C7GeSi6 in R3m, #160, uniaxially strained by +0.5% along [11-20] by HSE06+D3(BJ) → calculated electronic band gap 2.54 eV
CdCl4Zn, ultrathin sheet by LDA+U → calculated electronic band gap 4.09 eV
AgAlCuPt in Pmmm, #47, uniaxially strained by -1% along [010] by DFT-r2SCAN → d_max from Cu to its first coordination shell 2.831 Å, average transverse strain 0.500 %
titanium(III) nitride by DFT-PBEsol → mean atomic volume 9.3 Å^3/atom; vs observed: volume = 9.49 Å³/atom (diffraction)
hafnium titanate in Pnc2, #30, -2.4% isotropic strain within the (001) plane by MACE-MPA-0 (machine-learned potential) → mean atomic volume 11.3 Å^3/atom
O5TiW in Amm2, #38, -0.75% isotropic strain within the (100) plane by DFT (LDA) → N(E) within ~0.2 eV of EF 0.095 states/eV per atom, ΔE vs. the undeformed cell 2.486 meV per atom, average in-plane stress (σxx + σyy)/2 (tensile > 0) -4.250 GPa
Cs3CuO in P63/mmc, #194 by mBJ → calculated direct gap Eg,dir 2.046 eV
NbO6Pb2Zr in R3m, #160 by SevenNet-0 (machine-learned potential) (remark: without LO-TO splitting) → highest optical phonon frequency at Γ 671 1/cm
Hf4Al2CN in P-3m1, -2.4% biaxial strain in the (0001) plane by DFT-PBE (remark: doubtful) → ΔE vs. the undeformed cell 17.12 meV per atom
In3N4Sc in Pm-3m, #221, uniaxially strained by -2.4% along [111] by PBE0 → calculated electronic band gap 1.77 eV
SiSn in I-4m2, #119 by LDA (VWN) → N(E) within ~0.2 eV of EF 0.424 states/eV per atom, ⟨vF⟩ 12.14 10⁵ m/s
K5NaS3 in P-62m by DFT-PBE → ΔHf -0.90 eV per atom
Hf2PTe2, ultrathin sheet, lattice parameters set to Ti2Te2P values by DFT-PBEsol → N(E) within ~0.2 eV of EF 0.487 states/eV per atom
L12 Ni3Ti in Pm-3m, #221 by SevenNet-0 (machine-learned potential) → VRH shear modulus G 59.23 GPa, Hill-averaged Young's modulus 161.9 GPa, elastic modulus C11 263.6 GPa, elastic modulus C12 171.4 GPa, elastic modulus C44 70.04 GPa, Hill-averaged Poisson ratio 0.366
CaMn2Sb2 in P-3m1, #164, -2.4% isotropic strain within the (0001) plane by DFT-PBE → magnetization M 0.00 μB per atom
fluorite-type Al2Cu in Fm-3m, #225 by MACE-MPA-0 (machine-learned potential) → VRH shear modulus G 52.13 GPa, Hill-averaged Young's modulus 133.1 GPa, elastic modulus C11 161.5 GPa, elastic modulus C12 68.29 GPa, elastic modulus C44 56.19 GPa, Hill-averaged Poisson ratio 0.277; vs observed: Al2Cu (I4/mcm): shear modulus = 41.4 GPa (4.2 K, ultrasonic pulse-echo), Poisson's ratio = 0.34; Al2Cu (body-centred tetragonal, I4/mcm): Young's modulus = 105 GPa
Cl4PdTl2 in P4/mmm, #123 by DFT-PBE → unit-cell parameter a 7.247 Å, c 4.309 Å, density 4.821 g/cm³, mean nearest-neighbour (NN) spacing 2.623 Å; vs observed: a = 7.163, c = 4.282 Å (diffraction)
Co3PdSi4 in R3, #146 by DFT-PBEsol → N(E) within ~0.2 eV of EF 0.420 states/eV per atom
PbCdS2 in Cm, on the lattice of PbCdSe2 by rev-vdW-DF2 → hole effective mass (harmonic mean over directions) 0.473 m_e
CoCuMo6 in Pm-3, #200 by MACE-MPA-0 (machine-learned potential) → lowest zone-centre optic mode frequency (negative when imaginary) 101.2 1/cm
silver copper selenide in Cmcm, #63 by PET-OMat-S+D3(BJ) (machine-learned potential) → mean atomic volume 18.6 Å^3/atom; vs observed: AgCuSe (Pmmn): volume = 17.57 Å³/atom (diffraction)
Zn8S7Se in Pm, -1.5% uniaxial strain along [010] by DFT-PBE → d_max from S to its first coordination shell 2.379 Å, average transverse strain 0.420 %
GeSe2Sn in R-3m, #166, uniaxially strained by +0.75% along [1-100] by PET-OMAD-S (machine-learned potential) → ΔE vs. the undeformed cell 0.241 meV per atom, axial stress under uniaxial loading (tensile positive) 0.400 GPa
As3Ga2In4Sb3 in Amm2, #38, under an applied pressure of 6 GPa by DFT-PBEsol → unit-cell parameter a 15.76 Å, b lattice parameter 5.502 Å, c 5.992 Å, density 7.599 g/cm³, mean nearest-neighbour (NN) spacing 2.718 Å, shortest Sb–X distance (X in the first shell) 2.679 Å
GaIn3SSe3 in P3m1, #156 by PET-MAD-S 1.6+D3(BJ) (machine-learned potential) → mean atomic volume 27.3 Å^3/atom
rhombohedral yttrium oxide fluoride in R-3m, #166, initial symmetry C2/m by DFT-PBEsol → ΔHf -3.96 eV per atom; vs observed: formation enthalpy = -1235 kJ/mol (powder, 298 K, oxide melt drop solution calorimetry)
cubic perovskite lanthanum aluminium oxide, +2.25% isotropic strain within the (001) plane by DFT (LDA) → density 6.558 g/cm³, mean nearest-neighbour (NN) spacing 2.036 Å, shortest La–X distance (X in the first shell) 2.660 Å, d_max from La to its first coordination shell 2.709 Å, strain along the (001) plane normal -1.525 %; vs observed: unstrained LaAlO3 (pseudocubic perovskite, R-3c): density = 6.51 g/cm³ (single crystal, 298 K)
Al2CoNi in P4/mmm, #123 by DFT (LDA) → N(E) within ~0.2 eV of EF 0.569 states/eV per atom, ⟨vF⟩ 3.839 10⁵ m/s
trisilver arsenide in P63cm, #185, +3% isotropic strain within the (0001) plane by DFT-PBEsol → unit-cell parameter a 7.990 Å, c 7.929 Å, density 9.058 g/cm³, mean nearest-neighbour (NN) spacing 2.665 Å, shortest As–X distance (X in the first shell) 2.626 Å, d_max from As to its first coordination shell 3.391 Å
dicalcium ruthenate in Cmce, #64 by DFT-r2SCAN → calculated electronic band gap 0.00 eV
CoFe2MnNi8 in Pmm2, #25 by DFT-PBEsol (remark: doubtful: it includes the strain energy of another functional's geometry) → ΔHf -0.07 eV per atom
AgAu2Sn2 in I41/amd, #141 by DFT-PBE → N(E) within ~0.2 eV of EF 0.349 states/eV per atom